Simulation summary

triclinic PdZr₇O₁₆ in P1, #1 by DFT (r2SCAN) → D_calc 6.06 g/cm3, E_hull (compound itself excluded from the hull) 56 meV/atom, cohesive energy of the solid 7.00 eV atom⁻¹
tetragonal Cu₃Hg₂In₃Te₈ in P-4, #81 by r2SCAN+rVV10 → formation energy per atom -0.29 eV atom⁻¹
rhombohedral In₃Al in R-3m, #166 by DFT (r2SCAN) → D_calc 6.44 g/cm3, cohesive energy of the solid 2.58 eV atom⁻¹, DOS(E_F) 0.45 per eV per atom
orthorhombic Zr₄CuN₂ in Cmcm, #63, temperature: 1600 by PET-MAD, by classical dynamics → mean linear thermal expansion coefficient from 300 to 1600 K by molecular dynamics with a universal interatomic potential 9.8 ×10⁻⁶ K⁻¹
CaPtZn2 in Pnma, neutral Ca vacancy by DFT (r2SCAN) → change in net spin moment caused by a single vacancy 0.00 μB
Cu2InGaTe4 in I-4 by DD-r2SCANH with spin-orbit coupling → calculated band-gap energy 0.84 eV; vs experiment: Cu2InGaTe4 (alloy, I-42d): band gap = 1.27 eV (film, optical absorption)
triclinic CsLi₇(P₂O₇)₂ in P-1, #2 by DFT (r2SCAN) → D_calc 2.81 g/cm3, E_hull (compound itself excluded from the hull) 1 meV/atom, cohesive energy of the solid 5.04 eV atom⁻¹
orthorhombic Hf₂Zn₃Al₃ in Pmmm, #47 by DFT (r2SCAN) → D_calc 8.11 g/cm3, E_hull (compound itself excluded from the hull) -9 meV/atom, cohesive energy of the solid 3.89 eV atom⁻¹, DOS(E_F) 0.27 per eV per atom
TiW7 in P4/mmm, (001) surface by DFT (r2SCAN) → E_surf 4.02 J/m2
Ba2Cu2HfSe5 in C2/m, (31-1) surface by r2SCAN+rVV10 → E_surf 0.46 J/m2
monoclinic Mg₂Ag₃Ga in P2/m, #10 by BEEF-vdW → calculated band-gap energy 0.00 eV
AgBe2AlTe4 in I-4 by HSE06 with spin-orbit coupling where it matters, averaged at 300 K, over all directions → HSE06 mean hole effective mass m_h* 0.49 m_0
monoclinic Ca₂Pb₃O₈ in C2/m, #12 by DD-r2SCANH with spin-orbit coupling → minimum direct energy gap less the fundamental gap with the dielectric-dependent hybrid DD-r²SCANH 0.18 eV
tetragonal CuInSnS₄ in I-4, #82, neutral In vacancy (V(In)) by DFT (r2SCAN) → change in net spin moment caused by a single vacancy 3 μB
rhombohedral Y₄TiN₄ in R-3m, #166 by DFT (r2SCAN) → mean atomic volume 15.3 Å^3/atom
tetragonal Ag₂ZnSiTe₄ in I-4, #82 by r2SCAN+rVV10 → modulus of rigidity (G) 17 GPa, Young's modulus E 46 GPa
RbVO3 in Pbcm by r2SCAN+rVV10 → formation energy per atom -2.57 eV atom⁻¹
tetragonal HfTaN in P4/nmm, #129, non-spin-polarized by DFT (r2SCAN) → mean atomic volume 14.1 Å^3/atom
tetragonal TaNb₄W₄ in I4/mmm, #139 by DFT (r2SCAN) (remark: 71% if the elements aren't told apart) → area fraction of the dominant facet family in the Wulff shape 41 %
rhombohedral RbCrF₆ in R-3, #148 by r2SCAN+U (remark: the magnetic order is undecided) → magnetic moment per atom 0.12 μB/atom
ScTiSb in I4/mmm, (001) surface by r2SCAN+rVV10 → work function Φ 2.86 eV
orthorhombic SmNiZn₂ in Cmcm, #63, (010) surface by RPBE → N adsorption energy (RPBE) -0.62 eV
rock-salt MnO in Fm-3m by r2SCAN+U+rVV10 → mean atomic volume 10.8 Å^3/atom; vs experiment: volume = 10.98 Å³/atom (diffraction)
rhombohedral BiGaO₃ in R3m, #160 by DFT (r2SCAN) → mean atomic volume 12.5 Å^3/atom
tetragonal YCoC in P4₂/mmc, #131 by r2SCAN+rVV10 → compression modulus 139 GPa
NdNi2Al3 in P6/mmm by DFT (r2SCAN) → D_calc 5.81 g/cm3, E_hull (compound itself excluded from the hull) 28 meV/atom, DOS(E_F) 0.56 per eV per atom
rhombohedral La₂AsS in R-3m, #166 by r2SCAN+rVV10 → magnetic moment per atom 0.00 μB/atom
La8Sc7IrO24 in P-1 by hybrid DFT (HSE06) → formation energy per atom -3.49 eV atom⁻¹
Hf2ZrO in Cc by DFT (r2SCAN) → elongation of the crystal's equilibrium form 1.04, flatness of the equilibrium crystal shape 1, average surface energy of the equilibrium crystal shape 1.96 J/m2, E_form (5 nm NP) -1.206 eV atom⁻¹, sphericity of the Wulff shape 0.94
hexagonal Zr₅In₃ in P6₃/mcm, #193 by DFT (r2SCAN) → elongation of the crystal's equilibrium form 1, flatness of the equilibrium crystal shape 1.06, area fraction of the dominant facet family in the Wulff shape 39 %, average surface energy of the equilibrium crystal shape 1.582 J/m2, E_form (5 nm NP) -0.058 eV atom⁻¹, sphericity of the Wulff shape 0.98
tetragonal Pd₅SnSe₂ in I4/mmm, #139 by DFT (r2SCAN) → mean atomic volume 18.7 Å^3/atom
monoclinic K₂WO₄ in C2/m, #12, (001) surface by r2SCAN+rVV10 (remark: about 2.0 eV less on a face of like energy) → CBM depth below vacuum (semi-local functional) 1.80 eV, ionization potential (semilocal DFT) 7.00 eV